{"formula": "NaCaClBr2", "sg": "Cmcm", "case": "I substituting for Br, 1 in 12", "xc": "HSE06+SOC", "theoretical largest Eg near the Fermi energy [eV]": 4.968, "theoretical gap between the highest occupied and lowest unoccupied levels [eV]": 4.968}
{"formula": "β-Li3PO4", "sg": "Pmn21", "case": "substitutional Br impurity at the O site (Br_O) (site 3 of 3), 1-in-16 replacement", "xc": "optPBE-vdW", "theoretical largest Eg near the Fermi energy [eV]": 2.648, "theoretical gap between the highest occupied and lowest unoccupied levels [eV]": 0.725, "experiment": "undoped Li3PO4 (γ, Pnma): band gap 8.0 eV (single crystal)"}
{"formula": "RuWO5", "sg": "Amm2", "case": "at a (100) biaxial strain of -0.75%, indices referred to the ordered structure's axes", "xc": "PBEsol+DMFT", "maximum dynamically screened moment of a d shell in the paramagnetic state [Bohr magnetons]": 0.207, "largest instantaneous d-electron local moment [Bohr magnetons]": 1.544}
{"formula": "TiMoC2", "sg": "R-3m", "xc": "LDA (VWN)", "N(E) within ~0.4 eV of EF [states/eV per atom]": 0.361}
{"formula": "SrB2PtO6", "sg": "R-3", "xc": "SevenNet-0 (machine-learned potential)", "formation energy from the elements [eV per atom]": -2.06}
{"formula": "Pd8Si2S", "sg": "C2/m", "xc": "r²SCAN", "shortest interatomic contact [Å]": 2.338}
{"formula": "wurtzite-derived MgGeN2", "case": "substitutional Pt impurity at the Mg site (Pt_Mg), 1-in-8 replacement", "xc": "r²SCAN", "theoretical gap between the highest occupied and lowest unoccupied levels [eV]": 0.702}
{"formula": "RbCaVCl6", "sg": "P312", "xc": "PBEsol", "theoretical gap between the highest occupied and lowest unoccupied levels [eV]": 0.000}
{"formula": "RhSn2", "sg": "I4/mcm", "case": "substitutional Li impurity at the Sn site (Li_Sn), 1-in-16 replacement", "xc": "r²SCAN", "a-axis lattice constant [Å]": 6.429, "lattice constant c [Å]": 5.673, "doped-site bond distance d_avg, averaged over the 15 nearest neighbours [Å]": 3.204, "relative change in mean atomic volume [%]": -0.821}
{"formula": "CsCu4S3", "sg": "P4/mmm", "case": "neutral O interstitial (O_i), 32-atom supercell", "xc": "PBEsol", "N(E) within ~0.4 eV of EF [states/eV per atom]": 0.479}
{"formula": "Ga6N3As2Sb", "sg": "Cm", "case": "substitutional Fe impurity at the Ga site (Fe_Ga) (site 4 of 6), 1-in-18 replacement", "xc": "HSE06", "N(E) within ~0.4 eV of EF [states/eV per atom]": 0.041, "spin polarization near the Fermi level [%]": -11.96, "total magnetization of the cell [Bohr magnetons]": 3.822, "highest spin moment of any atom [Bohr magnetons]": 3.312}
{"formula": "CoGaGe", "sg": "F-43m", "xc": "r²SCAN", "N(E) within ~0.2 eV of EF [states/eV per atom]": 0.612, "Fermi-surface average of vF [10⁵ m/s]": 6.235}
{"formula": "MgGa2", "sg": "I4/mmm", "case": "substitutional Zn impurity at the Mg site (Zn_Mg), 1-in-9 replacement", "xc": "r2SCAN-L", "N(E) within ~0.4 eV of EF [states/eV per atom]": 0.383}
{"formula": "MnAl", "sg": "I41/amd", "xc": "PBEsol+SOC", "net magnetization [μ_B/atom]": 1.29}
{"formula": "HfTi2Ru6Fe3C3", "sg": "C2/m", "xc": "vdW-DF2", "theoretical E_gap [eV]": 0.00}
{"formula": "Sc3Rh2In3", "sg": "P-62m", "case": "substitutional Ru impurity at the Rh site (Ru_Rh), 1-in-6 replacement", "xc": "HSE06", "substitution energy [eV]": 1.20}
{"formula": "RbBS2", "sg": "R-3c", "xc": "HSE06", "a-axis lattice constant [Å]": 16.04, "lattice constant c [Å]": 9.160, "ρ [g/cm3]": 2.349, "average nearest-neighbor distance [Å]": 2.188, "shortest interatomic contact [Å]": 1.769, "experiment": "a = 15.813, c = 8.804 Å (diffraction)"}
{"formula": "ScZrRuIn(110)", "sg": "P4mm", "case": "slab thickness = 6.8 Å", "xc": "r2SCAN+SOC", "remark": "doubtful: it includes the strain energy of another functional's geometry", "surface energy γ [J/m2]": 1.60}
{"formula": "Ca2RhPt3", "sg": "R-3m", "case": "neutral C interstitial (C_i), supercell size: 24 atoms, reference: pure elements", "xc": "rev-vdW-DF2", "remark": "doubtful: it includes the strain energy of another functional's geometry", "ΔEf [eV]": 2.62}
{"formula": "brookite TiO2(010)", "case": "slab thickness = 4.6 Å", "xc": "PBEsol", "electron affinity χ [eV]": 4.70, "experiment": "TiO2 (rutile, P42/mnm): electron affinity 3.9 eV (approximate)"}
{"formula": "Li2BaSrBi2(11-20)", "sg": "P-3m1", "case": "slab thickness = 9.9 Å", "xc": "LDA", "ionization potential [eV]": 3.08}
{"formula": "PbF3(001)", "sg": "Fm-3m", "case": "slab thickness = 9.0 Å", "xc": "LDA", "remark": "doubtful: it includes the strain energy of another functional's geometry", "surface energy γ [J/m2]": 0.21}
{"formula": "CaBiS2Cl", "sg": "C2/m", "case": "substitutional Ge impurity at the Bi site (Ge_Bi), 1-in-6 replacement", "xc": "WC", "total magnetization of the cell [Bohr magnetons]": 1, "highest spin moment of any atom [Bohr magnetons]": 0.361}
{"formula": "MoPtPd", "sg": "Imm2", "xc": "PET-OMAD-S (machine-learned potential)", "formation energy from the elements [eV per atom]": -0.29}
{"formula": "trigonal Li2ZrF6(10-11)", "case": "slab thickness = 12.6 Å", "xc": "PET-MAD-S 1.6 (machine-learned potential)", "surface energy γ [J/m2]": 0.48}
{"formula": "AuAg2", "sg": "I4/mmm", "case": "substitutional Pt impurity at the Ag site (Pt_Ag), 1-in-18 replacement", "xc": "HSEsol", "remark": "doubtful", "N(E) within ~0.4 eV of EF [states/eV per atom]": 0.197}
{"formula": "Ag2HgSiS3Te(010)", "sg": "Cm", "case": "slab thickness = 11.9 Å", "xc": "HSE06", "electron affinity χ [eV]": 4.34}
{"formula": "YCu7O12", "sg": "Im-3", "xc": "LDA", "N(E) within ~0.4 eV of EF [states/eV per atom]": 0.408}
{"formula": "Ti2VSn", "case": "slab cut parallel to the (110) plane, approximately 12 Å thick, indexed in the ordered unit cell, with Si on the outermost Sn sites", "xc": "BEEF-vdW", "theoretical E_gap [eV]": 0.00}
{"formula": "wurtz-kesterite Li2ZnSnS4", "case": "substitutional Au impurity at the Zn site (Au_Zn), x_Au = 25%", "xc": "HSE06", "theoretical largest Eg near the Fermi energy [eV]": 1.811, "theoretical gap between the highest occupied and lowest unoccupied levels [eV]": 1.063, "total magnetization of the cell [Bohr magnetons]": 1, "highest spin moment of any atom [Bohr magnetons]": 0.309, "experiment": "undoped Li2ZnSnS4 (Pc): band gap 2.87 eV (powder, diffuse reflectance)"}
{"formula": "BaMg6Zn4", "sg": "P-6m2", "case": "substitutional In impurity at the Zn site (In_Zn) (8-fold site), 1-in-12 replacement", "xc": "PBEsol", "N(E) within ~0.4 eV of EF [states/eV per atom]": 0.394}
{"formula": "Sc2NbB6", "sg": "P6/mmm", "xc": "PBEsol+DMFT", "theoretical E_gap [eV]": 0.00}